Simulation summary

Compound; Symmetry; Functional; Mean atomic volume [A^3/atom]; measured
CuNiSb2; P-3m1, No. 164; DFT (r2SCAN); 18.3; volume = 18.26 Å³/atom (diffraction)
BiSSbTe2; Cm, No. 8; DFT (LDA); 29.3; -
Ca2SnGe; Amm2; DFT (PBE); 28.0; -
O4RuTi; Cmmm, No. 65; PET-OMat-S (machine-learned potential); 10.8; -
wurtzite indium(III) antimonide; -; DFT (PBE); 36.5; InSb (F-43m): volume = 33.98 Å³/atom (diffraction)
CoRu; P4/mmm, No. 123; DFT (PBE); 12.2; -
Si2Te3S; C2; DFT (PBEsol); 29.9; -
GaAlPSb; R3m; DFT (PBEsol); 24.5; -
InGa2Sb3; I-4m2; DFT (r2SCAN); 30.9; -
Ge5SiP6; Cm; PBE+D3(BJ); 19.6; -
AgAlCu; Imm2, No. 44; DFT (PBEsol); 14.1; -
ordered Al0.25In0.75P0.5As0.25Sb0.25; Pmm2, No. 25; PET-MAD-S 1.6+D3(BJ) (machine-learned potential); 26.5; -
zinc-blende gallium(III) nitride; -; DFT (PBEsol); 11.4; GaN (P63mc): volume = 11.52 Å³/atom (diffraction)
ordered Al0.8Ga0.2P0.6As0.4; Cm, No. 8; GFN1-xTB (tight binding); 21.7; -
ordered Sn0.5Si0.5HfO4; P2, No. 3; DFT (PBE); 11.1; -
AsSbSnZn; R3m, No. 160; DFT (PBEsol); 27.7; -